First-principles data

compound & symmetry & case & observed & method & remark & theoretical bandgap [eV] \\
\hline
trigonal ZrTiS4 & P-3m1, No. 164 & - & - & PBE+D3(BJ) & doubtful: the gap is so narrow that the bands may be crossed or inverted & 0.06 \\
WMoS2Se2 & - & 2D sheet, in-plane ε_xx = ε_yy = -0.8% & - & HSE06 & - & 2.34 \\
Si2N2O & Cmc21 & +3.6% biaxial strain in the (010) plane, other dimensions held & - & HSE06@PBE & - & 5.77 \\
CdZn3Te4 & P3m1 & +2.4% biaxial strain in the (0001) plane & - & PBE0@PBE & - & 2.45 \\
rhombohedral K2ClBr & R-3m, No. 166 & biaxially strained by -3% in the (0001) plane & - & BLYP & - & 4.32 \\
GePb3C3Sn & P3m1 & - & - & optB86b-vdW & - & 0.00 \\
orthorhombic Cd2ZnSeTe2 & Imm2, No. 44 & biaxially strained by +2% in the (100) plane & - & LDA & - & 0.29 \\
wurtzite aluminum phosphide & - & - & AlP (cubic, F-43m): band gap 2.42 eV & HSE06 & - & 2.75 \\
tetragonal Mg4CuSe5 & I4/mmm, No. 139 & biaxially strained by -0.75% in the (001) plane & - & PBEsol & - & 0.00 \\
galena (lead(II) sulfide) & - & - & band gap 0.41 eV (powder, diffuse reflectance) & GW (G0W0@PBE) & - & 0.81 \\
indium monoselenide & - & 2D sheet, ε_xx = +4%, other strain components zero, x ∥ shortest lattice vector & - & HSE06 & - & 2.15 \\
wurtzite zinc sulphide & - & biaxially strained by -2.4% in the (0001) plane & unstrained ZnS (2H, P63mc): band gap 3.91 eV (2 K, gap at Gamma) & PBE & - & 2.09 \\
orthorhombic cobalt monoboride & Pnma, No. 62 & -1.2% [100] uniaxial strain & unstrained CoB (Pnma): band gap 0 eV (a metal, no gap) & PBEsol & - & 0.00 \\
zirconium ditelluride & - & 2D sheet & - & HSEsol & - & 0.00 \\
rhombohedral BTO & - & biaxially strained by -0.8% in the (0001) plane & unstrained BaTiO3 (perovskite, P4mm): band gap 3.3 eV (approximate) & GW (G0W0@PBE) & - & 4.20 \\
alpha-titanium & - & +1.5% [1-100] uniaxial strain & unstrained Ti (P63/mmc): band gap 0 eV (a metal, no gap) & WC & - & 0.00 \\
monoclinic Cd2SSe & Cm, No. 8 & biaxially strained by -0.5% in the (100) plane & - & PBE0 & - & 2.37 \\
Hg2Cd2S3Se & P3m1 & -0.5% biaxial strain in the (11-20) plane & - & r2SCAN & - & 0.15 \\
GaAl2BAs4 & Cm & - & - & PBEsol & - & 0.23 \\
trigonal In3GaTe2Se2 & P3m1, No. 156 & biaxially strained by +3% in the (0001) plane & - & HSE06@PBE & doubtful: the step to a band edge, which was taken from another method's bands, may not hold here & 0.00 \\
BaMg2P2 & P-3m1 & +2.25% biaxial strain in the (0001) plane, other dimensions held & - & PBEsol & - & 1.11 \\
hexagonal HfRhGe & P-62m, No. 189 & at p = 4 GPa & - & PBE & - & 0.00 \\
TlBiS2 & P-6m2 & - & TlBiS2 (R-3m): band gap 0.4 eV & HSE06 & - & 0.00 \\
NbMoAs2 & P-6m2 & +1.2% shear strain between [1-100] and [11-20] & - & PBEsol & - & 0.00 \\